Calculated properties

- half-Heusler ScNiBi, ε_biax = -1.6% in the (001) plane: PBE (remark: without LO-TO splitting) highest zone-center phonon 227 cm⁻¹
- ilmenite-type ZnSnO3 (R-3): HSE06@PBE calculated band gap 3.24 eV; vs measured: band gap 3.7 eV (powder, optical absorption)
- Ni3Cu3Sn2 (#187), sheared by +4.5% between the [11-20] and [1-100] axes: PBEsol calculated band gap 0.00 eV
- Sn2CGe (#8): PBE density of states within about 0.2 eV of the Fermi level 0.091 states/eV per atom
- In4P2AsSb (#115), external pressure of 4 GPa: PBEsol lowest optical phonon at the zone centre (negative if imaginary) 33.91 cm⁻¹
- Li2MnTa3O8 (R3m): MACE-MPA-0 (machine-learned potential) bulk modulus 92 GPa
- YBiSbO4Br (#139), ε_biax = +0.75% in the (001) plane: PBEsol lowest optical phonon at the zone centre (negative if imaginary) 61.39 cm⁻¹
- Li4In2GaAs (#166): AM05 volume 17.3 Å³ per atom
- Ge2BiSb3Te8 (Cm): RPBE calculated band gap 0.00 eV
- TaSe2, 2D sheet, constrained to the TaS2 lattice: PBEsol density of states within about 0.2 eV of the Fermi level 0.617 states/eV per atom
- MnNiGa2 (#225): rSCAN (remark: doubtful) density of states within about 0.2 eV of the Fermi level 0.464 states/eV per atom
- MgCdHF3 (#63), external pressure of 9 GPa: PBEsol lattice constant a 6.762 Å, lattice constant b 6.203 Å, lattice constant c 6.461 Å, density 4.773 g/cm³, mean distance to the nearest neighbour 1.849 Å, shortest distance from H to its first shell of neighbours 1.722 Å